First-principles data

Calculations on tetragonal Ba4Mg3Al (space group P4/mmm) with PET-OMAD-S (machine-learned potential) yield an arithmetic mean of the Voigt and Reuss shear moduli of 9.76 GPa, a Young's modulus E in the Hill approximation of 24.87 GPa, an elastic stiffness constant C11 of 24.76 GPa, an elastic stiffness constant C12 of 14.27 GPa, an elastic stiffness constant C13 of 16.12 GPa and an elastic stiffness constant C33 of 22.66 GPa.
With r²SCAN, we obtain for 3R-WS2 (space group R3m) (+4.5% shear strain between [1-100] and [11-20]) a reciprocal of the direction-averaged inverse hole effective mass of 0.707 m0. Experiment gives WS2 (single layer, P63/mmc) a hole mass of 0.4 m_e (monolayer, film, 110 K, ARPES).
With HSE06+D3(BJ), we obtain for trigonal In7GaSe4S4 (space group P3m1) a calculated VBM–CBM gap of 1.4 eV.
With r2SCAN+rVV10, we obtain for Ge8SiC7 (space group P3m1) (+0.8% biaxial strain in the (0001) plane) a V/N of 14 Å³/atom.
Calculations on monoclinic AlAsS2 (space group P2/c) with PET-OMAD-S (machine-learned potential) yield a V/N of 19 Å³/atom.
With rev-vdW-DF2, we obtain for monoclinic In2Ga4Te5Se (space group Cm) (biaxially strained by +1.5% in the (010) plane) a strain energy of 1.773 meV atom⁻¹ and a half-trace of the in-plane stress tensor (compression negative) of 0.649 GPa.
With r²SCAN, we obtain for Y5Pb2O12 (space group C2/m) an average nearest-neighbor distance at the 6-coordinate Pb site of 2.143 angstrom.
With GW (G0W0@PBEsol), we obtain for CsCl-type cobalt monosilicide (biaxially strained by -3% in the (001) plane) a calculated VBM–CBM gap of 0.0 eV.
Calculations on orthorhombic GeSi2O6 (space group C222) (+1.6% biaxial strain parallel to (001), zero out-of-plane strain) with HSE06@PBE yield a calculated VBM–CBM gap of 6.4 eV.
Calculations on trigonal WMoCo8Al2 (space group P3m1) with GGA-PBEsol yield an aggregate shear-wave velocity VS of 3.193 km s⁻¹ and an elastic Debye temperature θD of 472.1 K.
With optB86b-vdW+SOC, we obtain for tetragonal MgZrIrCo (space group P4/nmm) (remark: doubtful: it includes the strain energy of another functional's geometry) a total energy with respect to the F-43m-ordered phase of 29.95 meV atom⁻¹.
With GGA-PBEsol, we obtain for trigonal ScInSe2 (space group P-3m1) an incompressibility of 46 GPa.
Calculations on monoclinic Sn2GeSe3 (space group C2/m) (Immm-ordered) with GGA-PBEsol yield a V/N of 25 Å³/atom.
With r²SCAN, we obtain for trigonal Fe9Al2Ge (space group P-3m1) a V/N of 12 Å³/atom.
With r²SCAN, we obtain for T′-La438 (pressure: 4 GPa) a DOS within ~0.4 eV of EF of 0.212 states/eV per atom.
Calculations on trigonal CsAg2TlSe2 (space group P-3m1) with GAM yield an electron effective mass m* of 0.06 m0.
With HSE, we obtain for orthorhombic VCr2InB4 (space group Pmmm) (remark: without LO-TO splitting) a maximum zone-center phonon frequency (no LO-TO splitting) of 904 cm-1.
Calculations on tetragonal HfTe (space group P4/nmm) with optPBE-vdW yield a DOS within ~0.2 eV of EF of 0.686 states/eV per atom and an avg. Fermi velocity vF of 2.968 10⁵ m/s.
Calculations on cubic LiPd2 (space group Fd-3m) with DFT-LDA yield a DOS within ~0.2 eV of EF of 0.442 states/eV per atom, an arithmetic mean of the Voigt and Reuss shear moduli of 59.77 GPa, a Young's modulus E in the Hill approximation of 154.7 GPa, an elastic stiffness constant C11 of 178.7 GPa, an elastic stiffness constant C12 of 98.49 GPa and an elastic stiffness constant C44 of 78.12 GPa.
Calculations on trigonal Au3CuIn2 (space group P3m1) with HSE (remark: doubtful: it includes the strain energy of another functional's geometry) yield a formation energy of 0.0 eV atom⁻¹.
Calculations on tetragonal CaAu2Se4 (space group I41/a) (pressure: 1 GPa) with r2SCAN-L yield a V/N of 24 Å³/atom.
Calculations on tetragonal PbHg4S3Te2 (space group I4/mmm) with GGA-PBEsol yield a DOS within ~0.2 eV of EF of 0.345 states/eV per atom.
With r²SCAN, we obtain for rhombohedral Na2LiWO3H3 (space group R3) a volumetric mass density of 3.919 g/cm^3, a mean nearest-neighbour distance of 1.937 angstrom, a lattice parameter along the a axis of 5.462 angstrom, a lattice constant c of 14.16 angstrom and an average nearest-neighbor distance at the 7-coordinate H site of 2.248 angstrom.
With PET-OMAD-S (machine-learned potential), we obtain for hcp cadmium (space group P63/mmc) (pressure: 4.5 GPa) a V/N of 19 Å³/atom. In the lab, Cd (P63/mmc) at ambient pressure shows a volume of 21.59 Å³/atom (diffraction).
With MVS, we obtain for tetragonal In3Ga2P4As (space group I-4m2) a reciprocal of the direction-averaged inverse hole effective mass of 0.254 m0.
Calculations on rhombohedral Rh3Pb2S2 (space group R-3m) (biaxially strained by -0.8% in the (0001) plane) with PET-OMAD-S (machine-learned potential) yield a V/N of 18 Å³/atom.
Calculations on orthorhombic Mo2TiVSe8 (space group Pmm2) with PBEsol+DMFT yield a largest persistent d-electron local moment in the paramagnet of 0.413 μB, a largest instantaneous d-shell magnetic moment of 1.855 μB and a quasiparticle mass enhancement of 1.246.
Calculations on monoclinic Ag10Te4SeS (space group C2) (pressure: 6 GPa) with SOGGA11 yield a calculated VBM–CBM gap of 0.0 eV.
With PET-MAD-S 1.6 (machine-learned potential), we obtain for cubic K2PdH6 (space group Fm-3m) a lowest zone-center optical phonon frequency (negative if imaginary) of 131.1 cm-1.
With GGA-PBEsol, we obtain for rhombohedral InGa6N7 (space group R3m) (uniaxial strain ε = -1.5% along [1-100]) a V/N of 12 Å³/atom.
Calculations on trigonal HfSn3SSe7 (space group P3m1) with r2SCAN+D3(BJ) yield a V/N of 26 Å³/atom.
With DFT-LDA, we obtain for tetragonal CHN (pressure: 2 GPa) a V/N of 9 Å³/atom.